formula	symmetry	system	theory	result	observed
triclinic C10H12P2O4	P-1	under 0.5 GPa	r2SCAN+D3(BJ)	theoretical smallest direct gap 3.861 eV	-
monoclinic TeS3O8	C2	-	DFT (LDA)	theoretical smallest direct gap 2.401 eV	-
2H-NiSrO3	-	biaxial ε_∥ = +0.8%, (11-20) plane	DFT (PBEsol)	theoretical smallest direct gap 1.253 eV	-
C10H8N2S2	P21/c	at 2 GPa	GW (G0W0 from r2SCAN)	theoretical smallest direct gap 4.688 eV	-
cubic TiMg6O8	Fm-3m	[001] axis strained by +2%, remaining dimensions unchanged	hybrid DFT (HSE06)	theoretical smallest direct gap 5.573 eV; hole mass (harmonic mean over directions) 1.892 m_e; energy relative to the unstrained cell 2.972 meV/atom; uniaxial stress, positive in tension 4.613 GPa	-
trigonal Al4In2As5P	P3m1	cell parameters taken from Ga2Al4As5P	hybrid DFT (HSE06)	theoretical smallest direct gap 1.998 eV	-
rhombohedral MoIn6O12	R-3	-	evGW0@r2SCAN	theoretical smallest direct gap 3.646 eV	-
CSe2	P42/mnm	-	hybrid DFT (HSE06)	theoretical smallest direct gap 2.939 eV	-
tetragonal Ga2Te5	I4/m	ε_[100] = +2%, uniaxial	evGW0@r2SCAN	theoretical smallest direct gap 1.960 eV	Ga2Te5 (I4/m): smallest direct gap = 1.36 eV (film, optical absorption corrected for scattering)
trigonal Al3B3N3SbP2	P31m	biaxial ε_∥ = +1.5%, (0001) plane	DD-r2SCANH	theoretical smallest direct gap 1.389 eV; median energy of the optical transitions 6.510 eV	-
BaSrSn2F12	R-3m	-	hybrid DFT (HSE06)	theoretical smallest direct gap 7.353 eV	-
C10H20N6NiO8S2	P-1	-	DSH	theoretical smallest direct gap 7.213 eV	-
rhombohedral AlLaP2O6	R-3m	under 5 GPa	LC-ωPBE	theoretical smallest direct gap 9.803 eV	-
trigonal WSSe	P3m1	biaxial ε_∥ = -0.75%, (0001) plane	HSE06+D3	theoretical smallest direct gap 1.332 eV; hole mass (harmonic mean over directions) 0.653 m_e; energy relative to the unstrained cell 2.055 meV/atom; mean in-plane stress, positive in tension -2.196 GPa	WSSe (alloy, P63/mmc): optical gap = 1.77 eV (1 layer, micro-photoluminescence peak)
triclinic KPH	P1	-	evGW0@r2SCAN	theoretical smallest direct gap 4.066 eV	-
monoclinic In7P6Sb	Cm	-	hybrid DFT (HSE06)	theoretical smallest direct gap 0.815 eV	-
AuAlS2	P42/m	-	hybrid DFT (HSE06)	theoretical smallest direct gap 4.789 eV; shear modulus (Hill average) 6.04 GPa; Young's modulus (Hill average) 14.45 GPa; elastic constant C11 13.43 GPa; elastic constant C12 -3.78 GPa; elastic constant C13 4.69 GPa	-
Si4Ge3Sn	Amm2	at 1 GPa	hybrid DFT (HSE06)	theoretical smallest direct gap 0.749 eV	-
triclinic In3Al3Se2S4	P1	-	hybrid DFT (HSE06)	theoretical smallest direct gap 1.115 eV	-
trigonal HgCd5S3Se3	P3m1	-	DFT (r2SCAN)	theoretical smallest direct gap 0.743 eV	-
rhombohedral Mg3Hg2SSe4	R3m	-	hybrid DFT (HSE06)	theoretical smallest direct gap 1.063 eV	-
Ba5Bi4	Cmce	-	HLE17	theoretical smallest direct gap 0.614 eV	-
triclinic C4H12F4O2Se2Sn2	P-1	ε_[100] = -2.4%, uniaxial	r2SCAN+D3(BJ)-ATM	theoretical smallest direct gap 4.175 eV	-
trigonal Al4In2P5Sb	P3m1	biaxial ε_∥ = +1.5%, (10-10) plane	SCAN	theoretical smallest direct gap 0.668 eV	-